{"compound": "Sr2Ca2P2S", "space_group": "I4/mmm, #139", "method": "hybrid DFT (HSE06)", "calculated smallest valence-to-conduction band gap at the same k-point [eV]": 1.632}
{"compound": "alpha-AgGaO2", "system": "ε_[1-100] = -3%, uniaxial", "method": "hybrid DFT (HSE06)", "calculated smallest valence-to-conduction band gap at the same k-point [eV]": 3.415, "expt.": "unstrained AgGaO2 (β, cristobalite structure, Pna21): band gap = 2.18 eV"}
{"compound": "MgHgS2 (magnesium mercury sulfide)", "space_group": "P-4m2, #115", "method": "hybrid DFT (HSE06)", "calculated smallest valence-to-conduction band gap at the same k-point [eV]": 2.111}
{"compound": "Pb5Se3Te2", "space_group": "Immm, #71", "method": "TASK", "calculated smallest valence-to-conduction band gap at the same k-point [eV]": 1.380}
{"compound": "Mg2CdSe2Te", "space_group": "Cmc21, #36", "system": "ε_[100] = -1%, uniaxial", "method": "DD-RSH-CAM+SOC", "calculated smallest valence-to-conduction band gap at the same k-point [eV]": 3.151}
{"compound": "CsRbMg3SiAs4", "space_group": "P2, #3", "system": "shear strain of +1.5% between the [010] and [100] directions", "method": "DD-RSH-CAM", "calculated smallest valence-to-conduction band gap at the same k-point [eV]": 2.208}
{"compound": "MgS (magnesium sulfide)", "space_group": "P4/nmm, #129", "method": "DD-r2SCANH", "calculated smallest valence-to-conduction band gap at the same k-point [eV]": 4.542}
{"compound": "CsAlSeS", "space_group": "Ama2, #40", "system": "ε_[001] = +1%, uniaxial", "method": "MS2", "calculated smallest valence-to-conduction band gap at the same k-point [eV]": 3.654}
{"compound": "LaO2 (lanthanum oxide)", "space_group": "C2/m, #12", "method": "MS2", "calculated smallest valence-to-conduction band gap at the same k-point [eV]": 4.118}
{"compound": "In2Al2P3As", "space_group": "P-4m2, #115", "method": "TPSS", "calculated smallest valence-to-conduction band gap at the same k-point [eV]": 1.270}
{"compound": "ScGaAlN3 (scandium gallium aluminum nitride)", "space_group": "I4mm, #107", "system": "ε_[001] = +0.8%, uniaxial", "method": "PBE0", "calculated smallest valence-to-conduction band gap at the same k-point [eV]": 2.756}
{"compound": "CsMg2Hg2As3 (cesium magnesium mercury arsenide)", "space_group": "Pmmm, #47", "method": "HSEsol", "calculated smallest valence-to-conduction band gap at the same k-point [eV]": 0.554}
{"compound": "LaTlSe2 (lanthanum thallium selenide)", "space_group": "R-3m, #166", "system": "same cell size and shape as SmTlSe2", "method": "r2SCAN+SOC", "calculated smallest valence-to-conduction band gap at the same k-point [eV]": 2.131}
{"compound": "In2GaPAs2", "space_group": "I-4m2", "method": "HISS", "calculated smallest valence-to-conduction band gap at the same k-point [eV]": 1.189}
{"compound": "cubic CaZrO3", "space_group": "Pm-3m", "method": "DFT (r2SCAN)", "calculated smallest valence-to-conduction band gap at the same k-point [eV]": 4.229}
{"compound": "rhombohedral KNbO3", "space_group": "R3m", "system": "+2% biaxial strain in the (0001) plane, other dimensions held", "method": "TASK", "calculated smallest valence-to-conduction band gap at the same k-point [eV]": 4.362}
{"compound": "Na2InGaH4 (sodium indium gallium hydride)", "space_group": "Amm2, #38", "method": "GW (G₀W₀@r2SCAN)", "calculated smallest valence-to-conduction band gap at the same k-point [eV]": 2.036}
{"compound": "CaGaAlSe2S2", "space_group": "P21, #4", "system": "biaxial ε∥ = -0.8%, (010) plane", "method": "hybrid DFT (HSE06)", "calculated smallest valence-to-conduction band gap at the same k-point [eV]": 2.337}
{"compound": "Ag2CdGeS2Te2", "space_group": "Fmm2", "method": "LAK", "calculated smallest valence-to-conduction band gap at the same k-point [eV]": 0.364}
{"compound": "CsBi2F7 (cesium bismuth fluoride)", "space_group": "Cmmm, #65", "system": "under an applied pressure of 2.5 GPa", "method": "DFT (r2SCAN)", "calculated smallest valence-to-conduction band gap at the same k-point [eV]": 4.263}
{"compound": "CdHg2Zn2S5 (cadmium mercury zinc sulfide)", "space_group": "I-4m2, #119", "method": "DSH", "calculated smallest valence-to-conduction band gap at the same k-point [eV]": 1.914}
{"compound": "Li5InO4 (lithium indium oxide)", "space_group": "P2/m, #10", "method": "evGW0@r2SCAN", "calculated smallest valence-to-conduction band gap at the same k-point [eV]": 6.202}
{"compound": "stannite Cu2CdGeTe4", "system": "ε_[001] = -0.8%, uniaxial", "method": "GW (G₀W₀@HSE06)", "calculated smallest valence-to-conduction band gap at the same k-point [eV]": 0.640}
{"compound": "FrTl2TaO4 (francium thallium tantalum oxide)", "space_group": "I-42m, #121", "method": "DFT (PBEsol)", "calculated smallest valence-to-conduction band gap at the same k-point [eV]": 1.754}
{"compound": "LiHSe", "space_group": "Cc, #9", "system": "ε_[001] = -0.8%, uniaxial", "method": "hybrid DFT (HSE06)", "calculated smallest valence-to-conduction band gap at the same k-point [eV]": 3.822, "energy relative to the unstrained structure [meV/atom]": 0.089, "uniaxial stress (tension positive) [GPa]": -0.198}
{"compound": "GaAl3BAs5", "space_group": "R3m", "system": "+0.75% biaxial strain in the (0001) plane", "method": "hybrid DFT (HSE06)", "calculated smallest valence-to-conduction band gap at the same k-point [eV]": 0.908, "energy relative to the unstrained structure [meV/atom]": 1.274, "average in-plane stress (tensile positive) [GPa]": 1.275}
{"compound": "Ga7As6Sb", "space_group": "I-4m2, #119", "method": "hybrid DFT (HSE06)", "calculated smallest valence-to-conduction band gap at the same k-point [eV]": 1.034}
{"compound": "Li2MgCdBiSb", "space_group": "Pmm2, #25", "system": "shear strain of +5.4% between the [001] and [100] directions", "method": "DFT (PBEsol)", "calculated smallest valence-to-conduction band gap at the same k-point [eV]": 0.266}
{"compound": "cubic Na3Sb", "system": "biaxially strained by +2.25% in the (001) plane, cell otherwise fixed", "method": "hybrid DFT (HSE06)", "calculated smallest valence-to-conduction band gap at the same k-point [eV]": 0.926, "expt.": "Na3Sb (hexagonal, P63/mmc): band gap = 1.1 eV (n-type photocathode)"}
{"compound": "Y2O2BrI", "space_group": "P4mm, #99", "system": "shear strain of +2.25% between the [110] and [001] directions", "method": "N12-SX", "calculated smallest valence-to-conduction band gap at the same k-point [eV]": 4.855}
{"compound": "RbCu2VS4 (rubidium copper vanadium sulfide)", "space_group": "Ama2, #40", "system": "shear strain of +6.75% between the [100] and [010] directions", "method": "HISS", "calculated smallest valence-to-conduction band gap at the same k-point [eV]": 2.651, "energy relative to the unstrained structure [meV/atom]": 1.923, "tangential stress [GPa]": 0.399, "expt.": "unstrained RbCu2VS4 (Ama2): band gap = 1.45 eV (optical measurement)"}
{"compound": "Ga3P2As", "space_group": "Imm2", "system": "on the lattice of Al3P2As", "method": "hybrid DFT (HSE06)", "calculated smallest valence-to-conduction band gap at the same k-point [eV]": 2.254}